Calculated properties

chalcopyrite copper indium sulfide was studied in PET-MAD-S 1.6 (machine-learned potential) (remark: without LO-TO splitting), where its highest optical phonon frequency at Γ equals 316 1/cm. In the lab, it shows a highest zone-centre phonon of 328 cm⁻¹ (infrared spectroscopy). Within r2SCAN, tetragonal PdIn2 (No. 140) ((100) plane strained biaxially by +1.6%, remaining dimensions unchanged) is found to have a lowest Γ-point phonon frequency excluding acoustic modes (imaginary reported as negative) of 69.45 1/cm. wurtzite zinc telluride (ε_biax = -0.75% in the (10-10) plane) was studied in r2SCAN+D3(BJ), where its strain energy E_s equals 0.989 meV atom⁻¹ and its direction-averaged in-plane stress σ_ip (positive for tension) equals -0.757 GPa. orthorhombic Mo2SnPb3 (No. 42) was studied in r2SCAN+SOC, where its near-Fermi-level density of states (DOS, window half-width ≈ 0.4 eV) equals 0.526 states/eV per atom and its energy relative to the composition-weighted average of MoSn2 and MoPb2 in their I4/mcm forms equals 11.11 meV atom⁻¹. Within LDA, Ca2MnI6 (P-31m) is found to have a lowest Γ-point phonon frequency excluding acoustic modes (imaginary reported as negative) of 28.78 1/cm. Within MACE-MPA-0 (machine-learned potential), orthorhombic silver hexathiohypodiphosphate (No. 44) is found to have a volume of 21.7 Å3/atom. Experimentally, Ag2PS3 (P212121) has a volume of 20.21 Å³/atom (diffraction). orthorhombic Zn2In (No. 59) was studied in HSE06 (remark: doubtful: it includes the strain energy of another functional's geometry), where its ΔE_f equals 0.14 eV/atom. cubic Gd3ScO (No. 221) (external pressure of 4.5 GPa) was studied in HISS (remark: not the ground state), where its total magnetic moment per atom equals 4.95 Bohr magnetons per atom.